Calculated properties

* K2CuMnF6 [P4/mbm]: PBE+U average volume per atom 14.9 Å3/atom
* Cs2GeI6 [Fm-3m]: HSE06 hybrid DFT average volume per atom 45.4 Å3/atom
* Na3TaS4 [I-43m]: r2SCAN meta-GGA average volume per atom 22.9 Å3/atom
* BaSrO2 [P63/mmc]: DFT (PBE) average volume per atom 19.1 Å3/atom
* TiSe2 [P-3m1]: DFT (PBE) average volume per atom 24.4 Å3/atom [experiment: volume = 21.80 Å³/atom (diffraction)]
* CuIr3SiS7 [P63]: r2SCAN meta-GGA average volume per atom 16.6 Å3/atom
* La2Sc3Ta4N11 [C2/m]: DFT (PBE) average volume per atom 12.3 Å3/atom
* AlF3 [Cmmm]: r2SCAN meta-GGA average volume per atom 12.4 Å3/atom [experiment: AlF3 (R-3c): volume = 10.92 Å³/atom (diffraction)]
* L21 Co2VAl: r2SCAN meta-GGA average volume per atom 11.7 Å3/atom
* LaFeReO6 [C2/c]: r2SCAN meta-GGA average volume per atom 12.9 Å3/atom
* GaAlS3 [Cc]: r2SCAN meta-GGA average volume per atom 21.9 Å3/atom
* Zr6PbBi [F4132]: r2SCAN meta-GGA average volume per atom 23.0 Å3/atom
* Hg3Ga6S11 [P1]: r2SCAN meta-GGA average volume per atom 23.3 Å3/atom
* orthorhombic YFeO3: r2SCAN+rVV10 average volume per atom 11.1 Å3/atom [experiment: volume = 11.19 Å³/atom (diffraction)]
* ThMo2Si2C [P4/mmm]: r2SCAN meta-GGA average volume per atom 16.0 Å3/atom
* LiAg5I6 [P3m1]: r2SCAN+rVV10 average volume per atom 32.0 Å3/atom
* FrInSe2 [C2/c]: r2SCANh average volume per atom 39.6 Å3/atom
* Ti2C [Fd-3m]: DFT (PBE) average volume per atom 13.4 Å3/atom
* Zr3Nb2Bi3 [P63/mcm]: r2SCAN meta-GGA average volume per atom 22.6 Å3/atom
* EuScO3 [R3c]: r2SCAN meta-GGA average volume per atom 13.1 Å3/atom [experiment: EuScO3 (Pnma): volume = 12.59 Å³/atom (diffraction)]
* YPd2Si2 [I4/mmm]: r2SCAN meta-GGA average volume per atom 17.0 Å3/atom
* Ca(OH)2·H2O [Pmm2]: r2SCAN+D3 average volume per atom 8.4 Å3/atom
* KMgH3 [Pm-3m]: r2SCAN meta-GGA average volume per atom 12.7 Å3/atom [experiment: volume = 13.04 Å³/atom (diffraction)]
* NaMn(CO3)2 [P-1]: r2SCAN+U average volume per atom 10.4 Å3/atom